When Hf2NbAlC4 (hafnium niobium aluminum carbide) (Pmmm, orthorhombic) (on the lattice of Hf2ZrAlC4) is calculated with optPBE-vdW, the calculated VBM–CBM gap is 0.00 eV.

We ran hybrid DFT (HSE06) on La2YFe3Si6 (lanthanum yttrium iron silicide) (C2/m, monoclinic) and found that its calculated VBM–CBM gap is 0.00 eV.

We ran hybrid DFT (HSE06) on K4CdAs2 (R-3m) and found that its calculated VBM–CBM gap is 1.25 eV.

When YNiSi (yttrium nickel silicide) (P-6m2, hexagonal) (on the lattice of YAuSi) is calculated with PBEsol+DMFT, the calculated VBM–CBM gap is 0.00 eV.

We ran DD-RSH-CAM on In3AlP4 (indium aluminum phosphide) (I-42m, tetragonal) (on the lattice of In3AlAs4) and found that its calculated VBM–CBM gap is 1.22 eV. As measured, In3AlP4 (alloy, P63mc) has a band gap of 2.05 eV (nanostructure, 300 K, cathodoluminescence).

We ran hybrid DFT (HSE06) on YRh2Zn3 (P6/mmm) and found that its calculated VBM–CBM gap is 0.00 eV.

When SnZn4Se5 (Imm2) (+1% biaxial strain in the (001) plane) is calculated with hybrid DFT (HSE06), the calculated VBM–CBM gap is 1.43 eV.

We ran DD-RSH-CAM on Ag2CaGeCl6 (R3, rhombohedral) and found that its calculated VBM–CBM gap is 5.75 eV.

When Al4P3As (P-4m2) (+2% biaxial strain in the (001) plane, other dimensions held) is calculated with hybrid DFT (HSE06), the calculated VBM–CBM gap is 2.17 eV.

We ran hybrid DFT (HSE06) on IrCoSi2 (iridium cobalt silicide) (Pmn2_1, orthorhombic) and found that its calculated VBM–CBM gap is 0.00 eV.

When InGaS3 (indium gallium sulfide) (Cmc2_1, orthorhombic) (+0.75% biaxial strain in the (010) plane) is calculated with HSE12+SOC, the calculated VBM–CBM gap is 2.99 eV. When unstrained InGaS3 (P61) is measured, the band gap is 2.73 eV (imaging spectroscopic ellipsometry).

When In2VAsO8 (Amm2) is calculated with r2SCAN+rVV10, the calculated VBM–CBM gap is 2.92 eV.